Simulation summary

Q: What does PBEsol give for In2B2AlP5 (space group Cm)?
A: The theoretical density is 4.023 g/cm³, the average nearest-neighbor distance is 2.124 Å, the cell length a is 12.41 Å, the unit cell dimension b is 3.620 Å, the c is 9.078 Å and the ∠(a, c) of the conventional cell is 118.8 degrees.

Q: What does LDA (VWN) give for AgCu2Al (space group P3m1)?
A: The average DOS within approximately ±0.4 eV of the Fermi level is 0.261 states/eV per atom.

Q: What does PBEsol give for ScGaO3 (space group R3c) (at 10 GPa)?
A: The cell volume per atom is 10.2 Å3/atom.

Experiment gives GaP0.5As0.5 (alloy, F-43m) a smallest direct gap of 2.04 eV (polycrystal, 1e+17 carriers per cm³, 300 K, electroreflectance).
Task: estimate the GW (G0W0@PBE) result for CuAu-ordered GaP0.5As0.5 (space group P-4m2) (+1% biaxial strain in the (100) plane).
Answer: computed direct band gap 1.334 eV

Measurements on NbRh (P4/mmm) find a band gap of 0 eV (L1_0, a metal, no gap).
Q: What does AM05 give for NbRh (space group P4/mmm)?
A: The computed Eg is 0.00 eV.

Task: estimate the PET-OMat-S (machine-learned potential) result for CaNiCl5 (space group C2/c).
Answer: lowest zone-centre optic mode frequency (negative when imaginary) 25.70 cm⁻¹

Q: What does PBEsol give for Ru2CoCu (space group Pmmm) (-1.5% biaxial strain in the (001) plane) (remark: doubtful)?
A: The longest Co–neighbour distance in the first coordination sphere is 2.613 Å and the perpendicular strain ε⊥ along the (001) normal is 1.829 %.

In experiments on ScS (Fm-3m), the volume is 17.23 Å³/atom (diffraction).
Q: What does PBE give for B1 scandium monosulfide?
A: The cell volume per atom is 17.8 Å3/atom.

Task: estimate the PBE result for ZnAl2 (space group P-3m1) (remark: doubtful: the k-mesh, or the interpolation on it, may be too coarse; without LO-TO splitting).
Answer: top zone-centre optical mode 265 cm⁻¹

Task: estimate the r2SCAN+rVV10 result for ordered HfS1.5Se0.5 (space group P3m1).
Answer: single-crystal elastic constant C13 8.36 GPa, single-crystal elastic constant C33 36.47 GPa, single-crystal elastic constant C44 10.43 GPa and polycrystalline Poisson's ratio ν (Hill average) 0.215

Q: What does PET-MAD-S 1.6 (machine-learned potential) give for V2NbCN2 (space group Pm)?
A: The cell volume per atom is 10.4 Å3/atom.

Q: What does MACE-MPA-0+D3(BJ) (machine-learned potential) give for Mg2SnTe3 (space group Immm)?
A: The cell volume per atom is 27.3 Å3/atom.

Q: What does SevenNet-l3i5 (machine-learned potential) give for Ta3S4 (space group P6_3/m)?
A: The lowest zone-centre optic mode frequency (negative when imaginary) is 44.41 cm⁻¹.

Q: What does SevenNet-0 (machine-learned potential) give for Hg2BeSTe2 (space group Imm2) (remark: doubtful: it relaxed to a cell whose proportions differ from the given one's by over 8%; without LO-TO splitting)?
A: The top zone-centre optical mode is 444 cm⁻¹.

In the lab, MgTe (F-43m) at ambient pressure shows a band gap of 3.5 eV (quoted in the Experimental column of Table 1).
Q: What does LDA give for MgTe (space group Fm-3m) (at 3 GPa)?
A: The computed direct band gap is 2.281 eV.

Task: estimate the PBEsol result for In3As2Sb (space group P3m1).
Answer: modulus of rigidity (Hill average) 23.38 GPa, E_VRH 60.70 GPa, single-crystal elastic constant C11 85.10 GPa, single-crystal elastic constant C12 35.16 GPa, single-crystal elastic constant C13 28.91 GPa and single-crystal elastic constant C33 94.55 GPa

Task: estimate the PET-OMat-S (machine-learned potential) result for CoAgAl2 (space group P4/mmm) (-2.4% biaxial strain in the (001) plane).
Answer: cell volume per atom 14.0 Å3/atom

Task: estimate the PBE result for Pt3Cd3SnSb (space group Pmm2) (on the lattice of Pt3Zn3SnSb).
Answer: average DOS within approximately ±0.2 eV of the Fermi level 0.302 states/eV per atom

Q: What does PBE give for cadmium orthosilicate (space group I4/mmm) (on the lattice of Ca2SiO4)?
A: The computed direct band gap is 1.845 eV.

Q: What does LDA (VWN) give for B11 TiCu (-3% uniaxial strain along [001], other dimensions held)?
A: The average DOS within approximately ±0.2 eV of the Fermi level is 0.597 states/eV per atom and the ⟨vF⟩ is 3.710 10⁵ m/s.

Task: estimate the PBE result for Ti6NbN7 (space group R-3m) (-2.25% uniaxial strain along [0001]).
Answer: average DOS within approximately ±0.4 eV of the Fermi level 0.425 states/eV per atom, E_strain 6.086 meV atom⁻¹ and uniaxial stress (tension positive) -8.536 GPa

Measurements on unstrained Si3N4 (P63/m) find an electronic permittivity of 4.
Q: What does PBEsol give for beta-silicon nitride (space group P6_3/m) (-2.4% biaxial strain in the (10-10) plane)?
A: The lowest zone-centre optic mode frequency (negative when imaginary) is 167.8 cm⁻¹ and the average high-frequency dielectric constant is 4.290.

Experiment gives unstrained WS2 (P63/mmc) a smallest direct gap of 1.98 eV (300 K, A exciton transition energy, exciton binding not added).
Q: What does r2SCAN+rVV10 give for tungsten disulfide (space group P6_3/mmc) (on the lattice of WSe2)?
A: The computed direct band gap is 1.454 eV.

Task: estimate the LDA result for ordered Ga0.5Al0.5P (space group R3m) (-3.6% biaxial strain in the (0001) plane).
Answer: cell volume per atom 18.8 Å3/atom